Calculated properties

- GeO2 [P21/c]: LDA calculated E_gap 3.50 eV [measured: GeO2 (rutile, P42/mnm): band gap 4.6 eV (single crystal, spectroscopic ellipsometry)]
- CaPtSiGe2 [No. 107], (110) plane strained biaxially by +2.4%: HISS calculated E_gap 0.00 eV
- InAl2PSb2 [No. 8]: HSE06 calculated E_gap 0.35 eV
- Hf2SiC [No. 194], keeping the Hf2SiN lattice: HSE06 calculated E_gap 0.00 eV